| Formula | Symmetry | System | Method | Remark | Result | experiment |
|---|---|---|---|---|---|---|
| Sc3S4 | I4/mmm | - | DFT-r2SCAN | - | rms Fermi velocity 6.12 10⁵ m/s; ωp (E ∥ a) 3.85 eV; ħω_p,b 3.85 eV; ωp,c 3.10 eV | - |
| Fe6O7 | P2_1/c | gap: own, wavelength: 589, thickness: 30 | r²SCAN+U | - | calculated offset of the absorption edge above Eg 0.36 eV; calculated Kane energy EP of the lowest direct interband transition 0.00 eV; real refractive index (589 nm) 2.52; birefringence at 589 nm 0.577 | - |
| Ti2V4C5 | C2/m | - | DFT-r2SCAN | - | mean atomic volume 10.1 Å³/atom | - |
| InP10N17 | Cm | - | DFT-HSE06 | - | magnetic moment 0.00 μB/atom | - |
| VGe | Cmcm | no spin | DFT-r2SCAN | - | D_calc 6.39 g cm⁻³; cohesion energy 4.29 eV per atom; density of states at the Fermi energy 0.583 per eV per atom | - |
| Li3Ti4O8 | Cm | - | DFT-r2SCAN | - | lowest principal plasma energy 0.79 eV; ratio of the second-largest to the largest principal plasma energy 0.56; α_sol (flat surface) 61 %; visible light transmittance of a film 200 nm thick 1 %; plasmonic figure of merit −ε′/ε″ at 555 nm 0.00; reflectivity R(λ = 555 nm) 35 % | - |
| AgBe3AlO5 | R3m | temperature: 300 | DFT-HSE06 | - | lattice thermal conductivity along the most conductive direction at room temperature from the Boltzmann transport equation with HSE06 86.90 W/(m K); mean lattice contribution to the thermal conductivity at room temperature with all elements monoisotopic (Boltzmann equation, HSE06) 63.57 W/(m K); HSE06-BTE ratio of four-phonon to total scattering for heat-conducting modes at room temperature 6.0 %; cutoff MFP giving half of the total lattice thermal conductivity at room temperature by the BTE with the HSE06 hybrid functional 38.3 nm; a-axis lattice thermal conductivity at room temperature (BTE, HSE06) 86.90 W/(m K); κ_lat along the b axis at room temperature from the phonon Boltzmann equation in HSE06 86.90 W/(m K) | - |
| YSc2Zr2N5 | C2/m | (40-3) surface | DFT-r2SCAN | - | surface energy per unit area 1.39 J/m^2 | - |
| Ti3ZnO | Cmcm | - | DFT-r2SCAN | - | D_calc 5.58 g cm⁻³; energy relative to competing phases 0 meV/atom; cohesion energy 4.96 eV per atom; density of states at the Fermi energy 0.61 per eV per atom | - |
| Cd3Sn | Pm-3m | - | r²SCAN+rVV10, from the Fermi surface | - | average plasma frequency ωp 9.49 eV | - |
| ErGa3 | Pm-3m | - | DFT-r2SCAN | - | ρ(300 K) 14.5 μΩ·cm | - |
| Ge2Sb2Te3 | R-3m | - | rev-vdW-DF2 | - | formation energy -0.03 eV per atom | - |
| HfTiNb2O6N2 | P-1 | - | DFT-r2SCAN | - | formation energy -2.74 eV per atom | - |
| LaLu3Pd2 | P4/mmm | - | DFT-r2SCAN | - | highest Γ-point phonon frequency without LO–TO splitting 133 cm^-1; min. optical phonon freq. 44 cm^-1; in-phase vibration frequency of La and its periodic replicas 63 cm^-1 | - |
| SrErS2 | R-3m | - | phonons alone in r²SCAN, at 300 K | - | r2SCAN electron mean free path at room temperature 8.7 nm | - |
| BeSnSb2 | I-42d | - | strained cells' levels (r²SCAN, without spin-orbit coupling) | - | electron DP constant 1.0 eV | - |
| ScCoGa2Al11 | P4mm | - | DFT-PBEsol | - | magnetic moment 0.00 μB/atom | - |
| Rb4Hf2(O2)F10 | Pnnm | - | r²SCAN+rVV10 | - | calculated band gap 4.45 eV | - |
| GaVO4 | P3_121 | - | DFT-HSE06 | - | calculated minimum direct band gap 5.11 eV | - |
| Cu2Ga2SeS3 | C2 | - | r²SCAN+rVV10 | - | D_calc 4.80 g cm⁻³; energy relative to competing phases 5 meV/atom; cohesion energy 3.95 eV per atom | - |
| BaMn2O3 | Immm | - | r²SCAN+U | - | maximum local magnetic moment 4.03 Bohr magnetons; magnetization 0.00 T; energetic preference for ferromagnetism over the lowest-lying alternative ordering -79 meV per magnetic atom | ordered moment 4.7 μB (for Mn, roughly, at 3 K, by neutron diffraction, on a powder) |
| Zn2SnSiAs4 | I-42m | temperature: 900, bands: hse06, carriers: electrons, doping: 19 | perturbation theory (r²SCAN) | - | electronic contribution to the dielectric constant as entered in AMSET 12.7 | - |
| witherite (BaCO3) | Pnma | - | DFT-HSE06 | - | ε∞ 2.59; lowest zone-center optical phonon frequency 75 cm^-1; highest zone-centre vibrational frequency including the LO shift 1578 cm^-1 | - |
| Ir2Si3 | P2_1/m | - | DFT-r2SCAN | - | magnetic moment 0.00 μB/atom | - |
| Ga4GeSe4 (111) | Pa-3 | - | DFT-r2SCAN | - | surface energy per unit area 0.53 J/m^2 | - |
| K4ZnGa12P10 (211) | I-43m | - | DFT-r2SCAN | may be polar | surface energy per unit area 0.82 J/m^2 | - |
| Li3MgHf12N16 | C2/m | - | DFT-r2SCAN | - | polarised reflectance contrast ΔR at 633 nm 11 points; imaginary part of the interband dielectric function averaged over 800–2500 nm 10.8; mean absorption cross section per unit volume of a small sphere in water at wavelengths from 700 to 1350 nm 12.8 μm² per μm³; mean absorption cross section per unit volume of a small sphere in water at wavelengths from 400 to 700 nm 26.5 μm² per μm³ | - |
| Rh2Sn3S3 | R-3 | (31-42) surface | r²SCAN+rVV10 | - | surface energy per unit area 1.24 J/m^2 | - |
| La3Ni2O7 | P2_1/m | - | r²SCAN+U | - | calculated minimum direct band gap 0.60 eV | - |
| K7GaSbP | C2/m | - | DFT-r2SCAN | - | mean atomic volume 55.4 Å³/atom | - |
| PbSe | Cmcm | - | HSE06 with spin-orbit coupling | - | calculated band gap 0.79 eV | PbSe (Fm-3m): band gap 0.28 eV (300 K, direct) |
| BiPdSbO6 | P312 | - | vdW-DF-cx | - | magnetic moment 0.00 μB/atom | - |